Calculated properties

Task: estimate the PBEsol result for RbHS (Cmcm) (at 3 GPa, started as Ama2).
Answer: cell volume per atom 20.8 A^3/atom

Task: estimate the LDA result for tetragonal Hf2GaSb3 (P-4m2).
Answer: cell volume per atom 21.2 A^3/atom

Q: What does r2SCAN+D3(BJ) give for Zr3TiTe8 (R-3m)?
A: The cell volume per atom is 31.0 A^3/atom.

Q: What does r2SCAN+D4 give for orthorhombic perovskite LaGaO3?
A: The cell volume per atom is 11.7 A^3/atom.
In the lab, it shows a volume of 11.78 Å³/atom (diffraction).